First-principles data

At the DD-r2SCANH level, trigonal InAlSi$_2$S$_6$ (P312) shows a calculated band gap of 3.1 eV.

According to r2SCAN-L, AuSb (Pnma) has a calculated band gap of 0.0 eV.

At the WC level, orthorhombic AlIn$_2$Sb$_3$ (Pmmn) shows a calculated band gap of 0.0 eV.

At the HSE06+D3 level, a sheet of InGaSTe (P-3m1) (1 layer) shows a calculated band gap of 0.8 eV.

At the DFT-HSE06 level, the orthorhombic ordered Rb$_{0.5}$Li$_{0.5}$Cl(100) surface (Cmcm) (6.1 Å film) shows a calculated band gap of 5.6 eV.

According to HSE06+D3(BJ), a nanosheet of monoclinic TiZrHf$_2$Te$_8$ (C2/m) (1 layer) has a calculated band gap of 0.0 eV.

According to DFT-r2SCAN, the monoclinic RhNb(001) surface (P2/m) (11.3 Å film) has a calculated band gap of 0.0 eV. As measured, bulk RhNb (L1_0, P4/mmm) has a band gap of 0 eV (a metal, no gap).

At the HSEsol level, Ag2InGa2Sn3 (C222) (remark: doubtful: it relaxed to a cell whose proportions differ from the given one's by over 8%) shows a calculated band gap of 0.0 eV.

According to PBEsol+DMFT, the (110) surface of RuIrCuAl (P4mm) (6.1 Å film) has a calculated band gap of 0.0 eV.

According to HSEsol, a slab cut parallel to the (110) plane of GaN (gallium nitride) (about 8 Å thick, with In for the outermost Ga) has a calculated band gap of 0.0 eV.

According to PBEsol+DMFT, the orthorhombic Rh$_2$CaB$_2$(010) surface (Fddd) (4.6 Å film) has a calculated band gap of 0.0 eV.

At the DFT (LDA) level, the monoclinic HfY$_5$P$_6$(010) surface (C2/m) (11.7 Å film) shows a calculated band gap of 0.0 eV.

At the DFT-PBEsol level, orthorhombic TaO$_2$F (tantalum dioxyfluoride) (Imma) shows a calculated band gap of 2.5 eV. Experimentally, TaO2F (perovskite-type with empty A site, Pm-3m) has a band gap of 4.1 eV (powder, diffuse reflectance).

According to DFT-HSE06, the (001) surface of PdIn (P213) (5.2 Å film) has a calculated band gap of 0.0 eV. Experiment gives bulk PdIn (B2, Pm-3m) a band gap of 0 eV (a metal, no gap).

According to r2SCAN+SOC, tetragonal PtMoTi$_2$ (P4/mmm) has a calculated band gap of 0.0 eV.

At the HISS level, the trigonal Ga$_6$Hf$_{10}$C(10$\bar{1}$1) surface (P$\bar{3}$1m) (8.7 Å film) shows a calculated band gap of 0.0 eV.